DFT results

rVV10 predicts that C14H12N2O4 (space group P-1, #2) (ε_biax = +1.6% in the (001) plane) has an atomic volume of 9.3 Å³/atom. Measurements on unstrained C14H12N2O4 (P-1) find a volume of 9.58 Å³/atom (150 K, diffraction).
hybrid DFT (HSE06) predicts that chromium disulfide (space group Fd-3m, #227) has a computed bandgap energy of 0.00 eV.
PET-OMat-S (machine-learned potential) gives SrAuZn2Ga (space group I4mm, #107) an atomic volume of 21.5 Å³/atom.
PBEsol+SOC gives Nb4Mn4Ni4Al3Ga (space group P-43m, #215) an electronic density of states near the Fermi level (within about 0.4 eV) of 0.845 states/eV per atom.
vdW-DF2 gives Au9AgIn2 (space group I4/mmm, #139) (I4/mmm configuration, 67% heteroatomic pairs) a computed bandgap energy of 0.00 eV.
SevenNet-l3i5 (machine-learned potential) gives Pd8Ag (space group I4/mmm, #139) a G_Hill of 46.91 GPa, a Hill Young's modulus E_H of 128.1 GPa, an elastic stiffness coefficient c11 of 241.6 GPa, an elastic stiffness coefficient c12 of 92.40 GPa, an elastic stiffness coefficient c13 of 141.6 GPa and an elastic stiffness coefficient c33 of 190.2 GPa.
r²SCAN+SOC predicts that Au2Ag6Bi (space group Immm, #71) (at 1.5 GPa) has a computed bandgap energy of 0.00 eV.
HSE12s gives C6H9N3Se2 (space group P21) a computed bandgap energy of 1.79 eV.